{"compound": "Sr2Bi3", "space_group": "Pnna", "system": "(110) surface", "method": "r2SCAN", "E_vac − E_VBM [eV]": 3.7}
{"compound": "thortveitite-type magnesium diarsenate", "system": "(110) facet", "method": "r2SCAN", "E_vac − E_VBM [eV]": 8.0}
{"compound": "α-magnesium silver antimonide", "system": "(001) facet", "method": "r2SCAN", "E_vac − E_VBM [eV]": 4.4}
{"compound": "MgInBr3", "space_group": "Pnma", "system": "(001) surface", "method": "r2SCAN+rVV10", "E_vac − E_VBM [eV]": 5.8}
{"compound": "Ba₄OF₆", "space_group": "No. 137", "system": "(201) facet", "method": "r2SCAN", "E_vac − E_VBM [eV]": 4.3}
{"compound": "monoclinic MoGd₂O₆", "system": "(42-1) facet", "method": "r2SCAN+rVV10", "E_vac − E_VBM [eV]": 6.3}
{"compound": "InAsS", "space_group": "No. 62", "system": "(001) facet", "method": "r2SCAN+rVV10", "E_vac − E_VBM [eV]": 5.5}
{"compound": "InSr₃P₃", "space_group": "No. 62", "system": "(100) facet", "method": "r2SCAN", "E_vac − E_VBM [eV]": 3.1}
{"compound": "Lu₂BaO₄", "space_group": "No. 62", "system": "(100) facet", "method": "r2SCAN", "E_vac − E_VBM [eV]": 3.0}
{"compound": "MoGaO₄", "space_group": "No. 12", "system": "(20-1) facet", "method": "r2SCAN+U+rVV10", "E_vac − E_VBM [eV]": 6.2}
{"compound": "scheelite-type erbium vanadate", "system": "(001) facet", "method": "r2SCAN+rVV10", "remark": "4f levels left out", "E_vac − E_VBM [eV]": 7.7}
{"compound": "ZnTaO3", "space_group": "P-1", "system": "(121) surface", "method": "r2SCAN", "E_vac − E_VBM [eV]": 3.7}
{"compound": "Al2AsP", "space_group": "P-4m2", "system": "(112) surface", "method": "r2SCAN+rVV10", "E_vac − E_VBM [eV]": 5.8}
{"compound": "Ga₂Ca₂O₅", "space_group": "No. 46", "system": "(010) facet", "method": "r2SCAN+rVV10", "E_vac − E_VBM [eV]": 6.3}
{"compound": "BaLaCuO₅B", "space_group": "No. 100", "system": "(100) facet", "method": "r2SCAN", "E_vac − E_VBM [eV]": 5.4}
{"compound": "BaAs₂P", "space_group": "No. 12", "system": "(001) facet", "method": "r2SCAN", "E_vac − E_VBM [eV]": 2.0}
{"compound": "HgLa₂O₂S₂", "space_group": "No. 12", "system": "(401) facet", "method": "r2SCAN", "E_vac − E_VBM [eV]": 5.1}
{"compound": "KCuZrS3", "space_group": "Cmcm", "system": "(010) surface", "method": "r2SCAN", "E_vac − E_VBM [eV]": 2.1}
{"compound": "Bi₂InRb₃", "space_group": "No. 72", "system": "(010) facet", "method": "r2SCAN+rVV10", "E_vac − E_VBM [eV]": 2.6}
{"compound": "Mg4(CN2)N2", "space_group": "Pnma", "system": "(210) surface", "method": "r2SCAN", "E_vac − E_VBM [eV]": 4.0}
{"compound": "zincblende gallium monophosphide", "system": "(110) facet", "method": "r2SCAN", "E_vac − E_VBM [eV]": 5.5, "measured": "ionisation energy = 5.95 eV ((110) face)"}
{"compound": "SnCdTl₂Te₄", "space_group": "No. 121", "system": "(100) facet", "method": "r2SCAN+rVV10", "E_vac − E_VBM [eV]": 5.5}
{"compound": "ZrSrTeO₆", "space_group": "No. 149", "system": "(0001) facet", "method": "r2SCAN", "E_vac − E_VBM [eV]": 5.2}
{"compound": "Sr2Sn(OH)8", "space_group": "P21/c", "system": "(100) surface", "method": "r2SCAN", "E_vac − E_VBM [eV]": 5.7}
{"compound": "alacranite (As₈S₉)", "system": "(110) facet", "method": "r2SCAN+rVV10", "E_vac − E_VBM [eV]": 5.9}
{"compound": "AlBiO₃", "space_group": "No. 54", "system": "(100) facet", "method": "r2SCAN+rVV10", "E_vac − E_VBM [eV]": 6.0}
{"compound": "AlCrO3", "space_group": "P21/m", "system": "(001) surface", "method": "r2SCAN+U+rVV10", "E_vac − E_VBM [eV]": 6.4}
{"compound": "HfSnO3", "space_group": "Amm2", "system": "(100) surface", "method": "r2SCAN+rVV10", "E_vac − E_VBM [eV]": 6.0}
{"compound": "Dion–Jacobson phase Nb₃Sr₂CsO₁₀", "system": "(001) facet", "method": "r2SCAN", "E_vac − E_VBM [eV]": 4.4}
{"compound": "Ca₃C₃Cl₂", "space_group": "No. 63", "system": "(130) facet", "method": "r2SCAN", "E_vac − E_VBM [eV]": 3.3}
{"compound": "Li4WO5", "space_group": "I4", "system": "(110) surface", "method": "r2SCAN", "E_vac − E_VBM [eV]": 5.9}
{"compound": "LiAlS2", "space_group": "Pna21", "system": "(010) surface", "method": "r2SCAN+rVV10", "E_vac − E_VBM [eV]": 6.7}